We ran r2SCAN meta-GGA on BaPbO3 (R-3c) and found that its cell volume per atom is 16 Å³ per atom. When BaPbO3 (C2/m) is measured, the volume is 15.47 Å³/atom (diffraction).
We ran r2SCAN meta-GGA on VNiPt2 (P4/mmm, no. 123) and found that its cell volume per atom is 14 Å³ per atom.
We ran r2SCAN+rVV10 on Ba3Hf2O7 (I4/mmm, no. 139) and found that its cell volume per atom is 16 Å³ per atom.
When NaCa12Sn4SbTe18 (Cm, no. 8) is calculated with r2SCAN meta-GGA, the cell volume per atom is 33 Å³ per atom.
When BiCuOI2 (R3m) is calculated with HSE06+D3, the cell volume per atom is 25 Å³ per atom.
We ran r2SCAN meta-GGA on Fe20Ga3B6 (Fm-3m, no. 225) and found that its cell volume per atom is 11 Å³ per atom.
When CsRbAl6O4N4 (C222, no. 21) is calculated with r2SCAN+rVV10, the cell volume per atom is 12 Å³ per atom.
We ran HSE06 hybrid DFT on HfV4O12 (R-3, no. 148) and found that its cell volume per atom is 16 Å³ per atom.
When tetragonal BaO2 is calculated with r2SCAN meta-GGA, the cell volume per atom is 17 Å³ per atom. As measured, it has a volume of 16.52 Å³/atom (diffraction).
We ran r2SCAN meta-GGA on Ce2Gd4NiO12 (P-1, no. 2) and found that its cell volume per atom is 14 Å³ per atom.
We ran r2SCAN+rVV10 on CsBiO3 (P63/mmc, no. 194) and found that its cell volume per atom is 21 Å³ per atom.
When TiMo2O7F2 (C2/c, no. 15) is calculated with HSE06+D3, the cell volume per atom is 13 Å³ per atom.